HSE06 run on Cu1 Li2 O4 Rh1 (P2/m), Al replacing Cu, site fraction 1/4 (remark: doubtful: it includes the strain energy of another functional's geometry) finished: substitution energy = -7.1 eV
r2SCAN+rVV10 run on ordered Mg0.75Zn0.25O (P4/nmm), (1 0 0) facet, 4.5 Å thin film finished: ionization potential (IP) = 4.2 eV
r2SCAN run on TaNb2W5 (Cmcm) finished: heat of formation = -0.1 eV/atom
r2SCAN run on ZnGePAs (I212121), Sn substituting for Ge, 1 in 8 finished: theoretical largest energy gap near the Fermi level = 1.115 eV, theoretical HOMO-LUMO gap = 1.115 eV
BEEF-vdW run on Ge1 O1 Se2 Sr1 (P2_12_12_1), (1 0 0) facet, 4.6 Å thin film finished: theoretical band gap = 2.3 eV; vs experiment: bulk Ge1 O1 Se2 Sr1 (P212121): band gap 3.16 eV (UV-vis diffuse reflectance)
PBEsol+SOC run on Ce2 Ge2 In1 (P4/mbm), neutral In vacancy, 30-atom host supercell finished: mean density of states in a window of roughly ±0.4 eV centred on EF = 3.140 states/eV per atom, net spin magnetisation per cell = 7.866 μB, maximum atom-resolved spin moment = 0.580 μB, max. abs. orbital moment on a single atom = 0.554 μB
PBEsol run on Hf1 O6 Sn1 Sr2 (I4/m) finished: frequency of the lowest Γ-point optical mode (negative values denote imaginary frequencies) = -75.07 cm^-1, mean high-frequency relative permittivity = 4.264, static refractive index n(0) averaged over directions = 2.065, double refraction (ne − no) = 0.031
r2SCAN run on ordered Ta0.5Nb0.5Zn3 (P4/mmm) finished: theoretical band gap = 0.0 eV
MS1 run on Mo3 Pd13 (Amm2), neutral Pd antisite on the Mo site (next to 1 Mo and 11 Pd), 32-atom host supercell, Mo-rich regime (remark: doubtful: it includes the strain energy of another functional's geometry) finished: ΔEf = 0.2 eV
r2SCAN+D3(BJ) run on Hf1 Se6 Ta1 Zr1 (R3), 2D slab, 1L finished: mean nearest-neighbour distance = 2.623 Å, vertical distance between the top and bottom atoms = 3.188 Å, unit-cell parameter a = 6.355 Å
r2SCAN run on Rb2TaSCl5 (I4mm), Sb substituting for S, 1 in 4 finished: unit-cell parameter a = 7.124 Å, cell parameter along the c axis = 10.47 Å, ⟨dNN⟩ at the dopant site = 2.640 Å, ΔV_atom/V_atom = 2.812 %
SevenNet-0 (machine-learned potential) run on Ga2 Mg6 Mn1 (P-62m), (10-10) facet, 13.9 Å thin film (remark: not the ground state) finished: γ_surf = 0.6 J/m^2
r2SCAN+SOC run on C6 Hf2 Nb1 Ta3 (P-1), neutral interstitial C, relative to the pure elements, supercell of 24 atoms finished: ΔEf = 5.4 eV
PBEsol+DMFT run on Cr3Si-type triniobium aluminide, Lu replacing Nb, dopant: Lu, 16.7% finished: max. long-lived d moment (PM state) = 0.179 μB, highest instantaneous on-site magnetic moment of the d electrons = 1.772 μB
r2SCAN run on Sr2Pt4NiSi3 (P-4m2) finished: unit-cell parameter a = 4.276 Å, cell parameter along the c axis = 9.919 Å
AM05 run on Cd1 Cs1 F6 Ni1 Rb1 (F-43m) (remark: not the ground state; doubtful: it includes the strain energy of another functional's geometry) finished: formation energy referenced to the Fm-3m phases of Rb2CdNiF6 and Cs2CdNiF6 = 2.072 meV atom⁻¹